Calculated properties

Compound & Space group & Case & Theory & Remark & Result & experiment \\
\hline
hexagonal VRbBr$_3$ & P6$_3$/mmc & - & HSE06 & not the ground state & highest spin moment of any atom 2.599 μB & ordered moment = 1.5 μB (hexagonal, for V, extrapolated to 0 K) \\
cubic ZrNiF$_6$ & Fm$\bar{3}$m & -1.5% (001) biaxial strain & HSE06 & - & highest spin moment of any atom 1.812 μB; strain energy 5.555 meV per atom; mean in-plane stress (negative in compression) -3.853 GPa & - \\
tetragonal PdEuGe$_3$ & I4mm & - & PBEsol+U+SOC & - & highest spin moment of any atom 6.681 μB; highest atom-resolved orbital moment m$_L$ in absolute value 0.045 μB & - \\
VPb2Cl6 & C2/m & - & HSE12s & - & highest spin moment of any atom 2.655 μB & - \\
rhombohedral Bi$_2$CuRuO$_6$ & R3 & under 2 GPa & HISS & not the ground state & highest spin moment of any atom 1.782 μB & - \\
monoclinic Pd$_2$ZrCeSb$_2$ & C2/m & [11$\bar{2}$0] axis strained uniaxially by -1.5% & HSE06 & - & highest spin moment of any atom 0.990 μB & - \\
trigonal FeInPbF$_6$ & P3m1 & - & LDA+U & - & highest spin moment of any atom 4.245 μB & - \\
tetragonal Fe$_2$GaV & P4/mmm & same cell size and shape as VGaRu$_2$ & r2SCAN-L & doubtful & highest spin moment of any atom 2.110 μB & - \\
M'-type TaGdO$_4$ & - & -1% (001) biaxial strain & r2SCAN0 & - & highest spin moment of any atom 6.960 μB; strain energy 2.312 meV per atom; mean in-plane stress (negative in compression) -3.022 GPa & - \\
rhombohedral VSrO$_2$ & R$\bar{3}$m & - & HSEsol & not the ground state & highest spin moment of any atom 2.385 μB & - \\
rhombohedral MoV$_2$TiO$_6$ & R3 & - & PBEsol+SOC & - & highest spin moment of any atom 1.670 μB; highest atom-resolved orbital moment m$_L$ in absolute value 0.028 μB & - \\
tetragonal AgEuSF & P4/nmm & - & PBEsol+U & - & highest spin moment of any atom 6.728 μB & - \\
La2CrCoO6 & R-3 & - & PBEsol+SOC & - & highest spin moment of any atom 2.460 μB; highest atom-resolved orbital moment m$_L$ in absolute value 0.025 μB & - \\
tetragonal SnMnCd & P4/nmm & - & HSE06 & not the ground state & highest spin moment of any atom 4.180 μB & - \\
trigonal Co$_2$BaF$_6$ & P$\bar{3}$1m & [11$\bar{2}$0] axis strained uniaxially by +1.6% & AM05+U & - & highest spin moment of any atom 2.802 μB & - \\
tetragonal CoZn$_2$MnSe$_4$ & P$\bar{4}$2m & [001] axis strained uniaxially by +0.75% & HSE06 & - & highest spin moment of any atom 4.416 μB; strain energy 0.196 meV per atom; σ$_{uniaxial}$ (tensile > 0) 0.351 GPa & - \\
orthorhombic VSc$_3$O$_4$Cl$_4$ & Fmm2 & - & r2SCAN+D3(BJ) & - & highest spin moment of any atom 1.633 μB; E$_{mix}$ (ref. ScOCl and VOCl, both Pmmn) 9.116 meV per atom & - \\
rhombohedral VCl$_3$ & R$\bar{3}$c & - & HSE06 & - & highest spin moment of any atom 1.866 μB & - \\
rhombohedral PtCoF$_6$ & R$\bar{3}$ & -1.6% (10$\bar{1}$0) biaxial strain & r2SCAN+rVV10 & - & highest spin moment of any atom 2.695 μB & - \\
monoclinic Pb$_2$CoI$_6$ & C2/m & - & GGA-PBEsol & - & highest spin moment of any atom 2.298 μB & - \\
Ca2VO3 & Immm & - & HSE06 & - & highest spin moment of any atom 2.409 μB & - \\
rhombohedral GaV$_3$O$_6$ & R3 & same cell size and shape as ScV$_3$O$_6$ & HSE06 & - & highest spin moment of any atom 1.700 μB & - \\
monoclinic CoC$_2$N$_2$S$_2$ & C2/m & under 0.5 GPa & rVV10 & - & highest spin moment of any atom 0.783 μB & CoC2N2S2 (C2/m) at ambient pressure: ordered moment = 3.02 μB (for Co, 1.5 K, neutron powder diffraction) \\
orthorhombic CrCaOSe & Pmn2$_1$ & same cell size and shape as CaCrOS & HSE06 & - & highest spin moment of any atom 2.963 μB & - \\
rhombohedral RuKF$_6$ & R$\bar{3}$ & - & AM05 & doubtful: it relaxed to a cell whose proportions differ from the given one's by over 8% & highest spin moment of any atom 1.962 μB & - \\
hexagonal GaFeO$_3$ & P6$_3$/mmc & - & HSE06 & not the ground state & highest spin moment of any atom 4.237 μB & GaFeO3 (Pna21): ordered moment = 4.5 μB (for Fe, Fe2 site) \\
orthorhombic CuRb$_2$Br$_3$Cl & Amm2 & same cell size and shape as Rb$_2$AgBr$_3$Cl & r²SCAN & - & highest spin moment of any atom 0.499 μB & - \\
rhombohedral CoGaF$_6$ & R$\bar{3}$ & - & HSE06 & - & highest spin moment of any atom 3.344 μB & - \\
rhombohedral Ag$_4$Ru & R$\bar{3}$m & same cell size and shape as RuPt$_4$ & HISS & doubtful & highest spin moment of any atom 1.508 μB & - \\
BaMnSO & P21/m & - & r²SCAN & doubtful: two programs disagree under PBEsol & highest spin moment of any atom 3.878 μB & - \\
tetragonal SnIrNiTi & I$\bar{4}$m2 & same cell size and shape as TiIrRhSn & HSE06 & - & highest spin moment of any atom 0.799 μB & - \\
CaMnF6 & R-3 & -1.5% uniaxial strain along [0001] & HSE06 & - & highest spin moment of any atom 2.644 μB; strain energy 0.318 meV per atom; σ$_{uniaxial}$ (tensile > 0) -0.433 GPa & - \\